Computed values

| formula | space group | case | measured | functional | remark | result |
|---|---|---|---|---|---|---|
| InGa3SeS3 | P3m1 | - | - | PBE+D3(BJ) | - | a-axis length 3.711 Å; c 15.79 Å |
| MgMnZn2Cl8 | - | atomically thin sheet | - | DFT (PBE) | - | ionisation energy 6.40 eV |
| (001) InSe surface | Pnnm | 8.3 Å thick layer | InSe (layered, R3m): electron affinity 4.45 eV (few layers) | DFT (PBEsol) | - | EA 4.24 eV |
| Al2AsSb | P3m1 | neutral aluminum on the arsenic site (site 2 of 3), 48-atom supercell, elemental reference states | - | DFT (PBEsol) | doubtful | formation energy E_f 2.93 eV |
| Bi2Sb2SeTe5 | Cm | atomically thin sheet, number of layers: 1 | - | PBE+D3(BJ) | - | formation energy -0.12 eV/atom |
| (001) WMo surface | P21/m | 20.5 Å thick layer | - | DFT (PBEsol) | - | average nearest-neighbor distance 2.649 Å; slab thickness between the outermost nuclei 18.87 Å; shortest interatomic contact 2.503 Å |
| Nb2CSn MAX phase | P63/mmc | - | - | optB88-vdW | - | D(E) averaged from about 0.4 eV below to about 0.4 eV above EF 0.497 states/eV per atom |
| AlGaN2 | Cm | - | - | WC | - | calculated band gap Eg 3.03 eV |
| (110) CrFeNiCu surface | P4mm | 3.4 Å thick layer | - | DFT (PBE) | - | magnetic moment per atom 0.81 μB/atom |
| MgZn3O4 | P3m1 | lithium substitutional on magnesium, 1 in every 4 substituted | - | r2SCAN meta-GGA | - | substitutional energy 3.48 eV |
| SnSi2C3 | Imm2 | - | - | DFT-LDA | - | calculated band gap Eg 1.08 eV |
| (100) Ga4AlN5 surface | I-4 | 14.1 Å thick layer | Al0.2Ga0.8N (alloy, wurtzite, P63mc): band gap 3.88 eV (film, 295 K, optical transmission) | DFT (PBE) | - | calculated lowest direct bandgap 0.201 eV |
| 2H-SnS2 | P-3m1 | - | a = 3.649, c = 5.902 Å (single crystal, grown by chlorine vapor transport, 730-680 C, X-ray diffraction), density 4.5 g/cm³ (berndtite, synthetic) | r2SCAN+D3(BJ) | - | a-axis length 3.658 Å; c 5.945 Å; mass per unit volume 4.406 g cm⁻³; average nearest-neighbor distance 2.569 Å; mean layer spacing 5.945 Å |
| MnPSe3 | C2/m | atomically thin sheet, 2 monolayers | - | DFT-LDA | - | magnetic moment per atom 0.93 μB/atom |
| TaMoS4 | Pmmn | atomically thin sheet, 2 monolayers | - | DFT (PBE) | - | vacuum work function 5.96 eV |
| GaF3 | R-3c | neutral F vacancy, 32-atom cell | - | DFT (PBE) | - | total spin magnetic moment of the cell 0.921 Bohr magnetons; maximum local spin moment 0.154 Bohr magnetons |
| Cd2HfZrO6 | R3 | - | - | DFT (PBEsol) | - | cell volume per atom 12.8 Å³/atom |
| Ta2V2CN3 | Fmm2 | - | - | DFT (PBEsol) | - | cell volume per atom 9.7 Å³/atom |
| TiW2TaSi4 | Pmm2 | - | - | SevenNet-l3i5 (machine-learned potential) | - | formation energy -0.29 eV/atom |
| (100) KAgSb2S4 surface | C2 | 13.6 Å thick layer | - | r2SCAN meta-GGA | - | ionisation energy 5.04 eV |
| γ-CaSO4 | P6222 | neutral sulfur vacancy, simulation box of 36 atoms | - | DFT (PBE) | - | total spin magnetic moment of the cell 2 Bohr magnetons; maximum local spin moment 0.945 Bohr magnetons |
| Na2TaNbS6 | R3 | - | - | LAK | - | direction-averaged hole mass mh (harmonic mean) 1.036 m0 |
| Hf4ZrSe9Te | P3m1 | neutral copper interstitial, simulation box of 45 atoms | - | DFT (PBEsol) | - | D(E) averaged from about 0.4 eV below to about 0.4 eV above EF 0.169 states/eV per atom |
| InGa2N3 | Cmc21 | (110) surface, 9.9 Å film | - | PW91 | - | ionisation energy 5.56 eV |